Simulation summary

compound; space group; system; theory; remark; result; experiment
CaY2Po4; P2/c; -; r2SCAN+rVV10; -; incompressibility 32 GPa; -
spinel CdCr₂S₄; Fd3̄m; -; r2SCAN meta-GGA; -; "largest atom-resolved magnetic moment 2.81 Bohr magnetons; magnetisation μ0M 0.51 T; magnetic energy difference ΔE = E_other − EFM (lowest-energy other order) 13 meV per magnetic atom"; ordered moment = 3 μB (normal cubic spinel, single crystal, for Cr, 2 K, SQUID magnetometry), saturation moment per atom = 0.8571 μB
Cr₂Se₂IBr (012) surface; Pmm2; -; r2SCAN+rVV10; -; surface energy 0.3 J m⁻²; -
spinel Co3Se4; Fd-3m; double counting: fixed, bands: r2scan, kelvin: 600; r2SCAN+DMFT at 600 K with a fixed double counting; -; smaller of the magnetic-ion shares of the valence and conduction band edge states in DMFT, taken as 0 when no gap exists or a wide band sets it 0.00 %; -
MgB₄O₆F₂; P4₁2₁2; -; r2SCAN+rVV10; -; formation energy from the elements -2.8 eV atom⁻¹; -
SrCaHf₂Ta₄O₁₂; P2₁/m; -; r2SCANh; -; net spin moment 0.0 Bohr magnetons per atom; -
As2Se3; Pbcn; -; r2SCAN meta-GGA; -; formation energy from the elements -0.1 eV atom⁻¹; As2Se3 (P21/c): formation enthalpy = -85.9 kJ/mol, or -0.178 eV per atom (at 298 K, by fluorine combustion calorimetry)
Cr2ZnGe; Cmcm; -; r2SCAN meta-GGA; -; volume 15 Å³/atom; -
Au₂RuMoO₆; Pm; -; r2SCAN meta-GGA; the magnetic order is undecided; "largest atom-resolved magnetic moment 0.35 Bohr magnetons; magnetisation μ0M 0.05 T; magnitude of the spin polarization at the Fermi level 44 %; magnetic energy difference ΔE = E_other − EFM (lowest-energy other order) 0.0 meV per magnetic atom"; -
FeMo₃O₆; Iba2; -; r2SCAN+U; -; "shear modulus μ 57 GPa; Young's modulus of elasticity 154 GPa"; -
LaYO₃; Cm; -; the RPA on formation and cohesion (on r2SCAN's orbitals); -; E_f (RPA) -3.72 eV atom⁻¹; -
ScPdAs; F-43m; -; HSE06 hybrid DFT; -; theoretical minimum direct band gap 1.04 eV; -